r2SCAN run on TiNi2B2C (I4/mmm) finished: atomic volume = 10 Å³ per atom
PBE run on W2Mo2ReC5 (C2), no spin finished: atomic volume = 10 Å³ per atom
r²SCAN+U run on MnCrO4 (I41/a) finished: atomic volume = 9 Å³ per atom [lab value: MnCrO4 (Cmcm): volume = 12.84 Å³/atom (298 K, diffraction)]
PBE run on Tl2CdBrCl3 (P2_1/m) finished: atomic volume = 36 Å³ per atom
r2SCAN run on Li4Ca2MgSi2N6 (C2/m) finished: atomic volume = 11 Å³ per atom
r2SCAN run on Ca2Ir2PtSi5 (Ibam), no spin finished: atomic volume = 17 Å³ per atom
PBE run on Cs2HfTe3 (Cmcm), no spin finished: atomic volume = 47 Å³ per atom
PBE run on double perovskite Ba2GdSbO6 finished: atomic volume = 16 Å³ per atom
r²SCAN+U run on Fe3O2F5 (C2) finished: atomic volume = 11 Å³ per atom
r²SCAN+D3 run on Li2HfTeO6 (R3) finished: atomic volume = 10 Å³ per atom
r2SCAN run on GdMnGe (Pnma) finished: atomic volume = 20 Å³ per atom [lab value: volume = 20.21 Å³/atom (diffraction)]
r2SCAN run on NbReB (Cmcm) finished: atomic volume = 12 Å³ per atom
PBE run on Ba2LaBiO6 (C2/m) finished: atomic volume = 17 Å³ per atom
r2SCAN run on barium vanadium sulfide (BaVS3) (P2_1/c) finished: atomic volume = 24 Å³ per atom [lab value: BaVS3 (P63/mmc): volume = 22.06 Å³/atom (diffraction)]
r2SCAN run on CeFe2Si2 (I4/mmm) finished: atomic volume = 16 Å³ per atom
r²SCAN+rVV10 run on EuZnPBr (R-3m) finished: atomic volume = 25 Å³ per atom
r2SCAN run on Mn2Pd2SbTe (P-4m2) finished: atomic volume = 20 Å³ per atom
r2SCAN run on Ba3Ti2O7 (C2) finished: atomic volume = 18 Å³ per atom
r2SCAN run on LiMg4Ni3O8 (P4/mmm) finished: atomic volume = 9 Å³ per atom
PBE run on Li2Si (R-3m) finished: atomic volume = 17 Å³ per atom
r2SCAN run on Ca2Ni3Ge2Si2 (Cmcm), no spin finished: atomic volume = 17 Å³ per atom
r2SCAN run on CaO4H4(O2) (P-1), no spin finished: atomic volume = 11 Å³ per atom
PBE run on Ga5As3Te3 (P31m) finished: atomic volume = 28 Å³ per atom
PBE run on Mn5Si3-type Zr5Si3 (P6_3/mcm) finished: atomic volume = 19 Å³ per atom [lab value: volume = 18.71 Å³/atom (diffraction)]
r2SCAN run on Li3Sc3Pt2Sn3 (Imm2) finished: atomic volume = 18 Å³ per atom
r2SCAN run on SrFe2O4 (P-31m) finished: atomic volume = 14 Å³ per atom [lab value: SrFe2O4 (P21/c): volume = 14.32 Å³/atom (diffraction)]
r2SCAN run on Mg2SiS4 (Pna2_1) finished: atomic volume = 23 Å³ per atom
r2SCAN run on NaPbF3 (Cmcm) finished: atomic volume = 15 Å³ per atom
r²SCAN+rVV10 run on MgAl2H8 (C2/m) finished: atomic volume = 9 Å³ per atom
r²SCAN+rVV10 run on calcium zinc oxysulfide (CaZnOS) (P6_3mc) finished: atomic volume = 17 Å³ per atom
r²SCAN+rVV10 run on YCI (C2/m) finished: atomic volume = 25 Å³ per atom [lab value: volume = 24.03 Å³/atom (diffraction)]
r2SCAN run on Ca2Pd9B5 (P3m1) finished: atomic volume = 15 Å³ per atom